Simulation summary

[DFT-PBEsol] Al2S2Se [Imm2]: electron effective mass = 0.38 m_e
[DFT (LDA)] SrMgAu2Si2 [P-3m1], on the lattice of SrMgCu2Si2: theoretical band gap = 0.00 eV
[LAK] B19 TiPt [Pmma], +1.5% uniaxial strain along [001]: volume = 15.9 Å³/atom [expt.: unstrained TiPt (Pm-3m): volume = 16.26 Å³/atom (diffraction)]
[DFT-r2SCAN] Li3POSe3 [Cm, No. 8]: electron effective mass = 0.89 m_e
[DFT-r2SCAN] HfLa2BaO6 [R3, No. 146]: lattice constant a = 6.105 Å, lattice constant c = 15.71 Å, density = 6.774 g/cm³, mean distance to the nearest neighbour = 2.212 Å, mean distance from La to its 6 nearest neighbours = 2.445 Å
[optB88-vdW+U] vanadium ditelluride [P-6m2, No. 187], biaxially strained by +2% in the (0001) plane: magnetic moment = 0.55 μB/atom
[DFT-r2SCAN] Sc2BiO2 [I4/mmm]: elastic constant C33 = 135.8 GPa, elastic constant C44 = 16.86 GPa, Poisson's ratio (Hill average) = 0.315, longitudinal speed of sound in a polycrystal = 4.563 km/s, transverse speed of sound in a polycrystal = 2.371 km/s, elastic Debye temperature = 306.5 K
[DFT-PBEsol] Ta2Si3C5 [P3m1, No. 156]: lowest optical phonon at the zone centre (negative if imaginary) = 55.51 cm⁻¹
[DFT-PBEsol] perovskite barium stannate (remark: doubtful): static dielectric constant = 22.5 [expt.: static permittivity = 18 (cubic perovskite)]
[r2SCAN-L] Zr2HfC2 [R-3m, No. 166], using the HfTi2C2 cell parameters: density of states within about 0.2 eV of the Fermi level = 0.346 states/eV per atom
[DFT-PBEsol] Ga4NAs2P [I-42m, No. 121]: volume = 18.6 Å³/atom
[DFT-r2SCAN] Ga2NP [R3m]: density of states within about 0.2 eV of the Fermi level = 0.061 states/eV per atom
[r2SCAN+SOC] Mo2Ru3RhSi2 [I4mm]: density of states within about 0.4 eV of the Fermi level = 0.452 states/eV per atom
[DFT-r2SCAN] ordered Mg0.8Zn0.2O [I4/mmm, No. 139], biaxially strained by +1.2% in the (001) plane: lattice constant a = 3.016 Å, lattice constant c = 20.89 Å, density = 4.242 g/cm³, mean distance to the nearest neighbour = 2.082 Å, shortest distance from O to its first shell of neighbours = 2.072 Å, longest distance from O to its first shell of neighbours = 2.133 Å
[DFT-r2SCAN] K2BaSnI6 [R3]: volume = 49.2 Å³/atom
[r2SCAN+rVV10] SnInCu [P6_3mc, No. 186]: theoretical band gap = 0.00 eV